Q: What does HSE06+D3 give for PS₂ in #12?
A: The computed E_g^dir is 2.169 eV and the directionally averaged hole effective mass (harmonic mean) is 0.323 m_e.

Q: What does SevenNet-l3i5 (machine-learned potential) give for Nb₂CrRu in #225?
A: The formation energy is -0.16 eV per atom.

Task: estimate the CHGNet 0.3.0 (machine-learned potential) result for Pt (platinum).
Answer: volume 15.7 Å3/atom
Experimentally, Pt (Fm-3m) has a volume of 15.09 Å³/atom (diffraction).

Q: What does HSE06 give for Ta3SnSi in Cmmm (remark: doubtful: it includes the strain energy of another functional's geometry)?
A: The formation energy is -0.23 eV per atom.

Task: estimate the PET-OMat-S (machine-learned potential) result for CuBiS₂ in #166.
Answer: volume 20.0 Å3/atom
Experiment gives CuBiS2 (Pnma) a volume of 21.85 Å³/atom (diffraction).

Q: What does mBEEF give for Al5PSb4 in I-4 (at 3 GPa)?
A: The computed VBM–CBM gap is 1.62 eV.

Task: estimate the r2SCAN+rVV10 result for C₁₂H₁₁Cl₃CoN₆ in #2 (P = 1 GPa).
Answer: volume 10.9 Å3/atom
Experimentally, C12H11Cl3CoN6 (P-1) at ambient pressure has a volume of 11.87 Å³/atom (100 K, diffraction).

Task: estimate the rev-vdW-DF2 result for PbSnTe2 in P-1 (C2/m order).
Answer: mass per unit volume 7.335 g cm⁻³ and average nearest-neighbour interatomic distance 2.991 Å

Q: What does r2SCAN give for Na3In3Ga2N6 in P-6?
A: The lattice parameter a is 7.182 Å, the lattice parameter c is 4.535 Å, the mass per unit volume is 5.221 g cm⁻³ and the average nearest-neighbour interatomic distance is 2.029 Å.

Task: estimate the HSE06 result for AgTi₄ in #166 (using the AgAl₄ cell parameters).
Answer: computed VBM–CBM gap 0.00 eV

Task: estimate the RPA@PBEsol result for Co3N in P6322 (no spin) (remark: doubtful: it includes the strain energy of another functional's geometry).
Answer: energy relative to the ferromagnetically initialized state 52.86 meV per Co atom

Task: estimate the LAK result for ZrCu2Sn in P63/mmc.
Answer: formation energy -0.22 eV per atom

Task: estimate the r2SCAN+SOC result for HfFeBC in P4/nmm (+1.5% biaxial strain in the (001) plane) (remark: not the ground state).
Answer: computed VBM–CBM gap 0.00 eV

Task: estimate the r2SCAN result for Mg₅Zn in #38.
Answer: bulk modulus K 43 GPa

Q: What does PBEsol give for Sb₆MoO₁₂ in #148 (remark: without LO-TO splitting)?
A: The highest Γ-point phonon frequency is 797 cm-1.

Q: What does HSE06 give for Mg₆TiO₈ in #225?
A: The computed E_g^dir is 5.591 eV and the directionally averaged hole effective mass (harmonic mean) is 1.953 m_e.